Computed values

| formula | symmetry | system | method | remark | result | measured |
|---|---|---|---|---|---|---|
| monoclinic PtS4V | P2/m, monoclinic | - | r2SCAN | - | density of states within about 0.2 eV of the Fermi level 0.435 states/eV per atom; spin polarisation near the Fermi level 64.94 %; largest spin moment on one atom 1.339 μB | - |
| trigonal C6Si5Sn | P3m1, trigonal | - | HSE03 | - | computed band gap 1.3 eV | - |
| wurtzite CSi | - | - | MACE-MPA-0 (machine-learned potential) | - | bulk modulus 218 GPa | CSi (β (cubic), F-43m): bulk modulus 224 GPa |
| LiNbO3-type FeO3Ti | - | +0.75% biaxial strain in the (0001) plane | PBEsol | - | largest spin moment on one atom 3.601 μB; energy relative to the unstrained cell 1.051 meV/atom; mean in-plane stress, positive in tension 2.432 GPa | unstrained FeO3Ti (ilmenite, R-3): ordered moment 4 μB (for Fe) |
| Hg2SSe | Pmn21 | - | Stillinger-Weber (force field) | - | volume 27 Å³/atom | - |
| AlB3N4 | Imm2 | - | PBEsol+D3(BJ) | - | computed smallest direct gap 2.870 eV | - |
| B1 BrK | - | - | GW (G0W0@PBEsol) | - | computed band gap 7.0 eV | band gap 7.4 eV (rock salt, mostly low-temperature values) |
| Ru2FeNi | C2/m | +2.4% biaxial strain in the (001) plane | PBEsol | - | volume 12 Å³/atom | - |
| monoclinic C3Nb2Ta | C2/m, monoclinic | C2/m order with 50% unlike pairs | PBEsol | - | energy of formation -0.6 eV/atom | - |
| trigonal Te | P3221 | - | PBE+D3(BJ) | - | volume 32 Å³/atom | volume 34.00 Å³/atom (diffraction) |
| tetragonal BaCaO4V | I4mm, tetragonal | -3% biaxial strain in the (100) plane | PET-OMat-S (machine-learned potential) | - | volume 14 Å³/atom | - |
| GaAlSe3 | R-3c | - | PBEsol | - | volume 22 Å³/atom | - |
| monoclinic Al5N6Sc | C2/m, monoclinic | - | PBEsol | - | hole mass (harmonic mean over directions) 0.548 m_e; shear modulus (Hill average) 194.3 GPa; Young's modulus (Hill average) 462.8 GPa; Poisson's ratio (Hill average) 0.191; longitudinal speed of sound in a polycrystal 11.08 km/s | - |
| orthorhombic AgAuTe | Cmcm, orthorhombic | -1.5% uniaxial strain along [001] | PBE | - | volume 26 Å³/atom | - |
| wurtzite CdS | P63mc | - | r2SCAN+SOC | - | computed smallest direct gap 1.621 eV | band gap 2.42 eV |
| Hf6C5 | C2/m | - | PBEsol | - | density of states within about 0.4 eV of the Fermi level 0.229 states/eV per atom | - |
| orthorhombic AgCoV | Imm2, orthorhombic | +1.5% biaxial strain in the (001) plane | PBE | doubtful | density of states within about 0.2 eV of the Fermi level 0.940 states/eV per atom; mean Fermi velocity 1.878 10⁵ m/s; energy relative to the unstrained cell 3.805 meV/atom; mean in-plane stress, positive in tension 3.214 GPa | - |
| Sn3Ge7 | R3m | - | PBE | - | energy of formation 0.1 eV/atom | - |
| SnSi7 | P-43m | - | r2SCAN | doubtful: it includes the strain energy of another functional's geometry | energy of formation 0.1 eV/atom | - |
| monoclinic In2O3 | C2/m, monoclinic | - | r2SCAN | - | shortest distance from In to its first shell of neighbours 2.063 Å; longest distance from In to its first shell of neighbours 2.308 Å | - |
| rhombohedral GeSi3 | R-3m, rhombohedral | - | LDA | - | density of states within about 0.2 eV of the Fermi level 0.440 states/eV per atom; mean Fermi velocity 8.215 10⁵ m/s | - |
| monoclinic AuC2CoSe2 | Pc, monoclinic | -0.5% biaxial strain in the (001) plane | PET-OMat-S (machine-learned potential) | - | volume 14 Å³/atom | - |
| monoclinic Si6Sn5 | C2/c, monoclinic | - | PBE | - | density of states within about 0.4 eV of the Fermi level 0.461 states/eV per atom | - |
| La2RuCoO6 | Fm-3m | - | LDA | - | density of states within about 0.2 eV of the Fermi level 0.541 states/eV per atom; spin polarisation near the Fermi level -51.93 %; largest spin moment on one atom 1.476 μB | - |